First-principles data

TiWAl6 (C2/m) / PW91 (remark: doubtful: it includes the strain energy of another functional's geometry) / formation energy: -0.3 eV per atom
α-cristobalite SiO2 (#92), Cu_{i} (q = 0), 24-atom cell / GGA-PBEsol / net spin moment of the cell: 0.969 μB / largest spin moment on one atom: 0.284 μB
wurtzite LiCl, (10-10) facet, 3.4 Å film / GGA-PBE / electron affinity: 1.6 eV
FeB-type YNi (Pnma) / PET-MAD-S 1.6 (machine-learned potential) / volume: 20 Å³ per atom; vs lab value: volume = 20.34 Å³/atom (diffraction)
PtIrGe2 (#31), (100) facet, 7.4 Å film / r2SCAN meta-GGA / density of states within about 0.2 eV of the Fermi level: 0.515 states/eV per atom
PbFCl-type ZrOS, (100) facet, 3.6 Å film / GGA-PBE / surface energy: 0.3 J/m²
NaCl-type SnSb, In_{Sb}, 1 in 16 / revPBE / density of states within about 0.4 eV of the Fermi level: 0.459 states/eV per atom
ordered Ge0.5Si2.5N4 (#82), V_{N} (q = 0) (next to 1 Ge and 2 Si), 28-atom cell / GGA-PBEsol / net spin moment of the cell: 0.999 μB / largest spin moment on one atom: 0.157 μB